Computed values

1. CdZnTe2 [P-4m2]: HSE calculated band gap 1.77 eV
2. Ga2AlNAs2 [I-4m2]: GGA-PBEsol bulk modulus 91 GPa
3. Zn2STe [R3m], under biaxial strain of +1.5% in the (0001) plane: HSE06@PBE calculated smallest direct gap 1.143 eV
4. HfMoSi [P3m1]: r²SCAN lowest optical phonon at the zone centre (negative if imaginary) 125.0 cm⁻¹
5. cubic BAs [F-43m], under biaxial strain of -1.2% in the (111) plane: r²SCAN hole mass (harmonic mean over directions) 0.221 m_e, energy relative to the unstrained cell 4.940 meV/atom, mean in-plane stress, positive in tension -4.836 GPa
6. GaAl2P2As [P3m1], under biaxial strain of +1% in the (0001) plane: PET-MAD-S 1.6 (machine-learned potential) energy relative to the unstrained cell 2.222 meV/atom, mean in-plane stress, positive in tension 1.653 GPa
7. WMoGe [P3m1]: PET-OMat-S (machine-learned potential) lowest optical phonon at the zone centre (negative if imaginary) 31.26 cm⁻¹
8. MoCoNiCu [I-4m2]: GGA-PBEsol elastic Debye temperature 446.8 K
9. B2 YMg [Pm-3m]: AM05 calculated band gap 0.00 eV
10. GaBP2 [P3m1]: PBEsol+D3(BJ) (remark: doubtful: the gap is so narrow that the bands may be crossed or inverted) calculated smallest direct gap 0.933 eV
11. B2AsSb [P-4m2], -1.5% biaxial strain in the (001) plane: PET-OMAD-S+D3(BJ) (machine-learned potential) mean lattice thermal conductivity at 300 K 181.3 W/(m K), lattice thermal conductivity across the c axis at 300 K 201.0 W/(m K), lattice thermal conductivity along the c axis at 300 K 141.9 W/(m K), mean lattice thermal conductivity at 300 K with a single isotope of each element 202.7 W/(m K)
12. Ti4CN3 [Pm-3m]: GGA-PBEsol density of states within about 0.4 eV of the Fermi level 0.352 states/eV per atom, shear modulus (Hill average) 219.2 GPa, Young's modulus (Hill average) 526.2 GPa, highest zone-centre vibration of the computed cell 625.3 cm⁻¹, energy of mixing from TiC and TiN in the Fm-3m structure -27.82 meV/atom, Poisson's ratio (Hill average) 0.200
13. HfPtSi [F-43m]: GGA-PBEsol hole mass (harmonic mean over directions) 0.437 m_e, shear modulus (Hill average) 71.38 GPa, Young's modulus (Hill average) 188.8 GPa, elastic constant C11 248.4 GPa, elastic constant C12 141.5 GPa
14. Al2PAs [R3m]: GGA-PBEsol lattice constant a 3.942 Å, lattice constant c 19.32 Å, density 3.064 g/cm³, mean distance to the nearest neighbour 2.393 Å
15. CsK3F4 [Pm-3m]: GGA-PBEsol volume 21.2 Å³/atom
16. NbMoAlC [P-6m2]: GGA-PBEsol lattice constant a 3.051 Å, lattice constant c 13.57 Å, density 6.913 g/cm³, mean distance to the nearest neighbour 2.294 Å
17. Nb2VB6 [R-3m]: PET-OMAD-S (machine-learned potential) volume 8.7 Å³/atom
18. 4H hexagonal Ag, input structure in space group P63/mmc: SCC-DFTB (tight binding) density of states within about 0.2 eV of the Fermi level 0.346 states/eV per atom, mean Fermi velocity 11.29 10⁵ m/s, energy relative to the fcc structure -2.37 meV/atom
19. In [I4/mmm], under biaxial strain of +1.5% in the (001) plane, other dimensions fixed: AM05 density of states within about 0.2 eV of the Fermi level 0.457 states/eV per atom, mean Fermi velocity 14.97 10⁵ m/s, Drude plasma energy (mean over directions) 10.39 eV, Drude plasma energy (in the basal plane) 10.48 eV, Drude plasma energy (along c) 10.19 eV, resistivity times mean free path, ρλ (mean over directions) 7.341 10⁻¹⁶ Ω m²; vs lab value: unstrained In (I4/mmm): plasma energy 10.9 eV (unrestricted Drude plus two-Lorentz fit)
20. TiAl3-type InPd3: PET-OMAD-S (machine-learned potential) elastic constant C44 83.01 GPa, Poisson's ratio (Hill average) 0.360, longitudinal speed of sound in a polycrystal 4.441 km/s, transverse speed of sound in a polycrystal 2.079 km/s, elastic Debye temperature 278.6 K
21. rock-salt ScAs [Fm-3m]: GGA-PBEsol volume 19.8 Å³/atom; vs lab value: volume 20.39 Å³/atom (diffraction)
22. hexagonal La2O3 [P-3m1], ε_[0001] = -1.2%, uniaxial: GGA-PBEsol energy relative to the unstrained cell 0.673 meV/atom, uniaxial stress, positive in tension -1.056 GPa
23. AlB2N2P [I-4m2], +1.2% biaxial strain in the (001) plane: LDA mean electron mass 0.34 m_e
24. Zn2SSe [P-4m2], under biaxial strain of -3% in the (001) plane: GGA-PBEsol lattice constant a 3.766 Å, lattice constant c 5.685 Å, density 4.979 g/cm³, mean distance to the nearest neighbour 2.338 Å, shortest distance from S to its first shell of neighbours 2.316 Å, longest distance from S to its first shell of neighbours 2.316 Å